LiInO2 (R3m) | DFT (r2SCAN) | volume: 11.5 Å³ per atom
AuBa2In3 (Cm, monoclinic), (001)-plane biaxial strain: -1.5% | DFT-PBEsol | volume: 29.2 Å³ per atom
AsN2SbTi4 (P-6m2, hexagonal) | LAK | volume: 14.1 Å³ per atom
AlSb (P63/mmc, hexagonal) | TM | volume: 22.6 Å³ per atom; vs observed: AlSb (F-43m): volume 28.86 Å³/atom (diffraction)
La2Sb (P4/nmm) | hybrid DFT (HSE06) | volume: 33.3 Å³ per atom; vs observed: La2Sb (I4/mmm): volume 32.32 Å³/atom (diffraction)
BiNb5 (Cmmm, orthorhombic) | WC | volume: 18.8 Å³ per atom
SrAl4 (I4/mmm) | DFT-PBEsol | volume: 21.4 Å³ per atom
Cs2I6KTl3 (Cm, monoclinic) | DFT (r2SCAN) | volume: 48.8 Å³ per atom
AgBS2 (I-42d, tetragonal), (001)-plane biaxial strain: -1% | DFT-PBEsol | volume: 15.6 Å³ per atom
BMg2 (R-3m, rhombohedral) | BLYP | volume: 16.2 Å³ per atom
MgAg2GeSe4 (I-4), +0.8% uniaxial strain along [100] | PET-MAD-S 1.6 (machine-learned potential) | volume: 25.8 Å³ per atom
C2Ga2HfV3 (P3m1, trigonal) | vdW-DF-cx | volume: 12.7 Å³ per atom
La2IrAg (P4/mmm) | HISS+SOC | volume: 25.1 Å³ per atom
BeZn3Te4 (P-4m2) | MACE-MPA-0+D3(BJ) (machine-learned potential) | volume: 26.9 Å³ per atom
Ag2CuW (Pmmm, orthorhombic) | DFT-PBEsol | volume: 15.1 Å³ per atom
CaZnSn (P63mc), at 0.5 GPa | DFT (r2SCAN) | volume: 23.4 Å³ per atom; vs observed: CaZnSn (P63mc) at ambient pressure: volume 23.86 Å³/atom (diffraction)
Al2AsInP2 (I-4m2, tetragonal), -2.4% [110] uniaxial strain | GFN1-xTB (tight binding) | volume: 22.7 Å³ per atom
In4LaY (F-43m, cubic) | hybrid DFT (HSE06) | volume: 26.3 Å³ per atom
CaLi2O4Ti (I-42m, tetragonal) | LDA+U | volume: 10.6 Å³ per atom
MgSe6Sr5 (C2/m, monoclinic) | PET-MAD-S 1.6 (machine-learned potential) | volume: 29.1 Å³ per atom
ordered NbAs0.5P0.5 (Pc, monoclinic) | B3LYP | volume: 17.2 Å³ per atom
ε-InSe (P-6m2) | PET-OMAD-S+D3(BJ) (machine-learned potential) | volume: 27.3 Å³ per atom
InO (I4/mmm, tetragonal), (001)-plane biaxial strain: +2% | DFT (r2SCAN) | volume: 18.8 Å³ per atom
LaCuBi2 (P4/nmm) | r2SCAN+SOC | volume: 26.8 Å³ per atom